Simulation summary

compound; space group; case; functional; remark; calculated bandgap energy [eV]; observed
tetragonal ordered W₀.₅Mo₀.₅; P4/nmm; (100) slab, 11.1 Å slab; HSE06 hybrid DFT; -; 0.00; -
trigonal Bi2 Li3 Nd1; P-3m1; -; HISS; -; 0.00; -
cubic Cs2 I6 Th1; Fm-3m; -; MVS; -; 3.86; -
tetragonal As2 Ba1 Li2; I4/mmm; (100) slab, 11.2 Å slab; HSE06 hybrid DFT; -; 0.76; -
BeCu2Br4; I-42m; -; r²SCAN+SOC; -; 2.20; -
CrPd4; I4/m; (001) surface, 7.7 Å film; DFT (PBEsol); not the ground state; 0.00; -
cubic Mg1 Rh1 Ru1 Zr1; F-43m; (110) slab, 4.5 Å slab; HSE03; -; 0.00; -
tetragonal Mn1 Pr1 Si1; P4/nmm; -; v2-sregTM; -; 0.00; -
full-Heusler YPd₂Sn; -; (110) slab, 7.1 Å slab; WC; -; 0.00; bulk YPd2Sn (Fm-3m): band gap 0 eV (a metal, no gap)
rhombohedral S2 Sb2 Te1; R3m; 2D sheet, 1L; HISS; -; 1.54; -
Ge2 Pd3 Si1 Ti3; -; (10-10)-oriented film, film thickness ~11 Å, plane indexed on the ordered lattice, Sn replacing the outermost Ge atoms; HSE06 hybrid DFT; -; 0.00; -
monoclinic Co1 Cr3 Te8; C2/m; 2D sheet, 1L; DFT-LDA; -; 0.00; -